[PET-OMAD-S+D3(BJ) (machine-learned potential)] Ge3Hf3N8 in #174: formation energy per atom = -0.84 eV/atom
[rSCAN] Al3AsGa3P5 in #156, -0.5% equibiaxial strain in (0001): harmonic mean of the directional hole effective masses = 0.367 m_e
[GGA-PBEsol] Nb2W5 in #12: V/N = 16.1 Å³/atom
[GGA-PBEsol] MoFe2B4 in Immm, -1% uniaxial strain along [010]: V/N = 8.1 Å³/atom; vs experiment: unstrained MoFe2B4 (Immm): volume = 8.47 Å³/atom (diffraction)
[GGA-PBEsol] Cu2InO4Sc in #12 (remark: doubtful): harmonic mean of the directional hole effective masses = 3.346 m_e
[PBE0@PBE] CO4Si in #5: theoretical energy gap = 7.76 eV
[Stillinger-Weber (force field)] ordered Cd0.5Hg0.5Se in #115, -1% equibiaxial strain in (001): V/N = 27.6 Å³/atom
[GGA-PBE] Al2NiRu in #123, uniaxial strain ε = +2.4% along [001]: V/N = 13.1 Å³/atom
[SevenNet-0 (machine-learned potential)] Hg2SSeTe2Zn2 in #25 (remark: without LO-TO splitting): highest Γ-point phonon frequency = 217 1/cm
[GGA-PBEsol] B3Ru2 in #194, -1% equibiaxial strain in (0001): ε⊥ (normal to the (0001) plane) = 0.419 %
[GGA-PBE] TiMoH in Cm, -2% uniaxial strain along [001]: density of states within about 0.2 eV of the Fermi energy = 0.715 states/eV per atom, Fermi velocity averaged over the Fermi surface = 3.592 10⁵ m/s
[HSE06@PBE] In2GaAl2N5 in Cm: theoretical smallest direct gap = 2.152 eV
[GGA-PBEsol] In4N3Sb in #156, under 2 GPa: theoretical energy gap = 0.00 eV
[r²SCAN] O8Ru3Ti in #71, +0.8% equibiaxial strain in (001): theoretical energy gap = 0.00 eV
[TPSS] HfO4Si in #125: theoretical smallest direct gap = 4.258 eV
[MACE-MPA-0 (machine-learned potential)] CdMgSSe in Pmm2: formation energy per atom = -0.98 eV/atom
[r²SCAN] Al4C4Hf in #164 (remark: doubtful: it includes the strain energy of another functional's geometry): formation energy per atom = -0.45 eV/atom
[GGA-PBEsol] N5V4Zr in #71, uniaxial strain ε = -1.2% along [100] (remark: doubtful): energy relative to the unstrained structure = 1.859 meV per atom
[GGA-PBEsol] C2SiTi in #186, at the lattice parameters of ZrSiC2: theoretical energy gap = 1.14 eV
[SevenNet-0 (machine-learned potential)] FeO6Sn2Ta in #123 (remark: not the ground state): lowest optical phonon frequency at Γ (imaginary shown as negative) = -192.9 1/cm
[GGA-PBEsol] CdS2SeZn2 in #44 (remark: doubtful): static dielectric constant κ = 10.0
[LDA] AgFeNiAl in F-43m: theoretical energy gap = 0.00 eV
[GGA-PBEsol] N5Nb3V2 in #166, under 2 GPa: density of states within about 0.2 eV of the Fermi energy = 0.597 states/eV per atom
[PET-OMat-S (machine-learned potential)] Cs2ZnS2 in Ibam: formation energy per atom = -1.07 eV/atom